Calculated properties

gamma-MoC by optB86b-vdW => atomic volume 10.3 Å³/atom
O6 Pb2 Sn1 Zr1 in #99 by LDA => atomic volume 13.7 Å³/atom
Ge1 I2 La2 in #12 by r2SCAN+rVV10 => atomic volume 37.5 Å³/atom; vs lab value: Ge1 I2 La2 (P-3m1): volume = 37.29 Å³/atom (diffraction)
C1 Ge3 Si4 in #215 by GFN1-xTB (tight binding) => atomic volume 19.5 Å³/atom
O2 Te1 Y2 in #139 by MACE-MPA-0 (machine-learned potential) => atomic volume 19.3 Å³/atom
MgSnPb3Se3Te2 in Cm by SevenNet-0 (machine-learned potential) => atomic volume 30.0 Å³/atom
Al2 Ga1 In1 O6 in #8 by SevenNet-0+D3(BJ) (machine-learned potential) => atomic volume 10.9 Å³/atom
As1 O4 Sb1 in #11 by rev-vdW-DF2 => atomic volume 14.8 Å³/atom; vs lab value: volume = 14.65 Å³/atom (diffraction)
Mn1 S2 in #227 by PET-OMat-S (machine-learned potential) => atomic volume 18.4 Å³/atom; vs lab value: Mn1 S2 (Pa-3): volume = 18.76 Å³/atom (diffraction)
TaVN2 in P321 by PET-OMAD-S (machine-learned potential) => atomic volume 10.3 Å³/atom
Ge1 Si5 W3 in #5 by MACE-MPA-0 (machine-learned potential) => atomic volume 13.7 Å³/atom
Cu1 O4 Sr2 in #139 by GGA-PBE => atomic volume 13.5 Å³/atom
Hf1 O4 Ti1 in #4 by GGA-PBEsol => atomic volume 10.1 Å³/atom
Ag1 I1 O3 in #173 by GGA-PBE => atomic volume 18.0 Å³/atom; vs lab value: Ag1 I1 O3 (Pca21): volume = 15.94 Å³/atom (diffraction)
Ag3 Al1 in #221 by MACE-MPA-0 (machine-learned potential) => atomic volume 17.2 Å³/atom
calcite-type NiCO3 by CHGNet 0.3.0 (machine-learned potential) (remark: not the ground state) => atomic volume 9.4 Å³/atom; vs lab value: volume = 8.98 Å³/atom (diffraction)
K1 O6 Sn2 Ti1 in #38 by LDA => atomic volume 18.7 Å³/atom
C1 Nb1 V1 in #156 by GGA-PBE => atomic volume 12.6 Å³/atom
Bi1 In1 S1 Te2 in #8 by SevenNet-l3i5+D3(BJ) (machine-learned potential) => atomic volume 28.5 Å³/atom
TlInS2 in I222 by vdW-DF => atomic volume 29.5 Å³/atom; vs lab value: TlInS2 (P63/mmc): volume = 23.63 Å³/atom (diffraction)
Ge1 Si2 Sn1 in #11 by PET-MAD-S 1.6 (machine-learned potential) => atomic volume 24.3 Å³/atom
O4 Si1 Sn1 in #113 by GGA-PBE => atomic volume 10.4 Å³/atom
Bi2 Ge1 Te4 in #166 by r2SCAN+rVV10 => atomic volume 32.6 Å³/atom; vs lab value: volume = 29.61 Å³/atom (diffraction)
ScInGeSiO7 in P1 by SevenNet-0+D3(BJ) (machine-learned potential) => atomic volume 12.4 Å³/atom